Computed values

When trigonal Ag2AuSn (P3m1, No. 156) (on the lattice of Ag2CuSn) is calculated with SCAN, the average band velocity magnitude at EF is 10.09 10⁵ m/s.
We ran PBEsol on cubic NiCoSi (F-43m, No. 216) and found that its volume is 12.3 Å^3/atom.
When MgYAuCd (F-43m) is calculated with PBE, the ρ is 8.007 g/cm^3, the ⟨dNN⟩ is 3.053 Å, the a is 7.051 Å and the average distance from the Cd site to its 8 nearest neighbors is 3.053 Å.
When a 2D sheet of SnSiS2Se2 is calculated with PBEsol (remark: doubtful), the E_vac − E_CBM is 5.62 eV.
When orthorhombic Pb2Cd3S4Se (Imm2, No. 44) (+1.5% biaxial strain in the (001) plane, other dimensions held) is calculated with rev-vdW-DF2, the calculated band gap is 0.98 eV.
We ran MACE-MPA-0+D3(BJ) (machine-learned potential) on monoclinic Pb3ZrTi2O9 (Cm, No. 8) (remark: without LO-TO splitting) and found that its highest Γ-point phonon frequency is 795 cm-1.
When monoclinic InSc3O6 (Cm, No. 8) is calculated with r2SCAN, the calculated smallest direct gap is 4.158 eV.
We ran HSE06@PBE on orthorhombic AlB7N8 (Cmm2, No. 35) (-1% uniaxial strain along [001]) and found that its calculated smallest direct gap is 5.452 eV.
We ran AM05 on monoclinic TaCrP8 (C2, No. 5) and found that its ΔHf is -0.35 eV/atom.
We ran rev-vdW-DF2 on trigonal SiSbI (P3m1, No. 156) and found that its ρ is 5.295 g/cm^3, its ⟨dNN⟩ is 2.816 Å, its a is 4.029 Å, its unit cell dimension c is 6.175 Å and its average distance from the Sb site to its 3 nearest neighbors is 2.643 Å.
We ran Tersoff (force field) on monoclinic Ge3Si5 (Pm, No. 6) (-1.6% uniaxial strain along [100]) and found that its E_strain is 2.468 meV/atom and its σ (uniaxial, tension positive) is -2.307 GPa.
In experiments on unstrained In2O3 (R-3c), the volume is 12.61 Å³/atom (diffraction). When corundum-type In2O3 (R-3c) (+3% biaxial strain in the (0001) plane) is calculated with PBEsol, the volume is 13.2 Å^3/atom.
We ran PET-OMAD-S (machine-learned potential) on trigonal VSiC2 (P3m1, No. 156) (+0.8% biaxial strain in the (0001) plane) and found that its E_strain is 1.739 meV/atom and its mean in-plane stress (negative in compression) is 3.202 GPa.
In experiments on NaBe2BO3F2 (C2), the volume is 10.66 Å³/atom (diffraction). We ran SevenNet-l3i5 (machine-learned potential) on rhombohedral NaBe2BO3F2 (R32, No. 155) and found that its volume is 11.0 Å^3/atom.
We ran PBE on orthorhombic InSbTe3 (Immm, No. 71) and found that its ΔHf is -0.13 eV/atom.
When tetragonal KMgSb (P4/nmm, No. 129) (-1.5% biaxial strain in the (110) plane) is calculated with LDA (remark: doubtful), the ε(0) is 11.9.